Calculated properties

## ordered Ta0.5Nb0.5Sb (010) in Imm2, t_film = 9.3 Å
HSE06 hybrid DFT results
remark: doubtful: the step to a band edge, which was taken from another method's bands, may not hold here
WF: 4.67 eV

## CoCuGa3 (11-20) in P3m1, t_film = 4.1 Å
DFT (PBEsol) results
WF: 4.66 eV

## Zr2CO (110) in P4/mmm, t_film = 6.9 Å
r2SCAN meta-GGA results
WF: 2.55 eV

## ZrCuSi2 (100) in P4/nmm, t_film = 7.3 Å
r2SCAN meta-GGA results
WF: 4.37 eV

## TiNbGe2 (010) in Cmmm, t_film = 7.0 Å
DFT (PBE) results
WF: 4.08 eV

## Zr2Ir (101) in I4/mcm, t_film = 10.6 Å
r2SCAN meta-GGA results
WF: 3.75 eV

## HfTaN2 in P-6m2, (11-20) surface, 7.5 Å film
DFT-LDA results
WF: 3.86 eV

## C49 TiSi2 (001) in Cmcm, t_film = 8.8 Å
DFT (PBE) results
WF: 4.49 eV
expt.: TiSi2 (Fddd): work function 3.95 eV

## LaY2 in P-6m2, (11-20) surface, 3.6 Å film
DFT (PBEsol) results
WF: 2.87 eV

## FePS3 in C2/m, sheet, 1 layer
DFT-LDA results
WF: 5.38 eV
expt.: FePS3 (layered van der Waals crystal, C2/m): work function 4.9 eV ((001) face, UPS)

## CdSnS2 (110) in P4/mmm, t_film = 11.1 Å
DFT (PBEsol) results
WF: 4.17 eV

## FeCl2 (100) in P42/mnm, t_film = 14.8 Å
DFT (PBE) results
remark: not the ground state
WF: 5.75 eV

## graphite (C) in P63/mmc, sheet, 4 layers
DFT (PBE) results
WF: 4.13 eV
expt.: C (graphene monolayer, P63/mmc): work function 4.4 eV (monolayer, UPS)

## RuO2, (100)-oriented film, approximately 11 Å thick, with S on the outermost O sites
DFT (PBE) results
WF: 5.43 eV

## layered LiMoO2 (11-20) in R-3m, t_film = 6.9 Å
DFT (PBEsol) results
WF: 3.47 eV

## AuCu3Sn4 in C2/m, (010) surface, 4.2 Å film
RPBE results
WF: 4.21 eV

## B2 GaCo (110), t_film = 12.2 Å
DFT (PBEsol) results
WF: 4.94 eV

## Td-TaIrTe4, freestanding sheet, number of layers: 1
PBE+D3(BJ) results
remark: doubtful
WF: 4.35 eV

## W2MoSi6 (110) in Fmmm, t_film = 3.9 Å
DFT (PBE) results
WF: 4.80 eV

## SnAsSe3, Ga_Sn center in a sheet, 1-in-6 replacement
DFT (PBEsol) results
WF: 4.82 eV

## PtNiSi2 in Pmc21, (010) surface, 11.5 Å film
DFT-LDA results
WF: 4.97 eV

## TiPS3 in R-3, sheet, 3 layers
r2SCAN meta-GGA results
remark: doubtful
WF: 4.13 eV

## NbMoN2 (11-20) in P-6m2, t_film = 4.4 Å
DFT (PBEsol) results
WF: 4.09 eV

## Fe3Sn, (0001)-oriented film, approximately 8 Å thick, with Re on the outermost Sn sites
DFT (PBEsol) results
remark: doubtful
WF: 4.94 eV

## ordered Sn0.5Ge0.5 (0001) in P-6m2, d_slab = 7.0 Å, hydrogen termination
WC results
WF: 4.42 eV

## Au2In3Sn (10-11) in R-3m, t_film = 8.0 Å
r2SCAN meta-GGA results
WF: 4.22 eV

## rutile WO2 (100), t_film = 5.0 Å
BLYP results
WF: 5.93 eV
expt.: WO2 (P21/c): work function 4.95 eV

## KMnS2 in C2/c, (001) surface, 7.3 Å film
RPBE+U results
remark: doubtful
WF: 4.69 eV

## Ti3Nb2N5 (001) in Immm, t_film = 15.2 Å
r2SCAN+rVV10 results
WF: 3.43 eV

## SnSb in I-4m2, (100) surface, 15.1 Å film
optB88-vdW results
WF: 4.30 eV

## WMoO5 in Amm2, (010) surface, 9.3 Å film
r2SCAN meta-GGA results
WF: 3.99 eV

## NiSi (001) in Pmmn, t_film = 4.7 Å
DFT (PBEsol) results
WF: 4.56 eV
expt.: NiSi (Pnma): work function 4.82 eV